Ta2VFe in Fm-3m, (110) surface, 6.5 Å film by HSE06 → theoretical VBM–CBM gap 0.00 eV
Sb2SeTe2 in C2/m, two-dimensional structure, thickness of 2 layers by HSE06+D3 → theoretical VBM–CBM gap 0.75 eV; vs expt.: bulk Sb2SeTe2 (alloy, R-3m): band gap 0.42 eV (98 K, FTIR)